DFT results

| formula | space group | method | result | expt. |
|---|---|---|---|---|
| PbGa2UCl8 | P2/m | r2SCAN+rVV10 | cell volume per atom 30.6 A^3/atom | - |
| Cs3NaPu2Br9 | P-3m1 | r2SCAN+rVV10 | magnetic polarization J 0.23 T; degree of spin polarisation at the Fermi energy 100 % | - |
| Zr2AlGe | P21/m | r2SCAN meta-GGA | density of states at the Fermi level 0.44 per eV per atom | - |
| NaInPo2 | I4/mcm | r2SCAN+rVV10 | formation enthalpy -0.56 eV per atom | - |
| YZr2F11 | Ibam | r2SCAN meta-GGA | E_hull 9 meV/atom; cohesive energy per atom 5.96 eV per atom; mass per unit volume 3.92 g cm⁻³ | - |
| B1 YBi | - | HSE06 hybrid DFT | calculated band gap including spin-orbit coupling 0.00 eV | band gap = 0 eV (metallic, no gap) |
| V3Co3Ga2 | Pn-3m | r2SCAN meta-GGA | formation enthalpy -0.26 eV per atom | - |
| V4Ga3Al | Pm | r2SCAN meta-GGA | mean atoms-in-molecules (AIM) charge on V 0.47 e; mean atoms-in-molecules (AIM) charge on Ga -0.74 e; mean atoms-in-molecules (AIM) charge on Al 0.33 e | - |
| LaHf5 | P-62m | r2SCAN meta-GGA | mean atoms-in-molecules (AIM) charge on La 0.59 e; mean atoms-in-molecules (AIM) charge on Hf -0.12 e | - |
| C26H31NO4 | P1 | r2SCAN+rVV10 | cell volume per atom 8.4 A^3/atom | - |
| Li2Ga2Se3S | C2 | HSE06 hybrid DFT | calculated bandgap energy 3.39 eV | - |
| Ti2IBr3 | Pmn21 | HSE06 hybrid DFT | calculated bandgap energy 2.57 eV | - |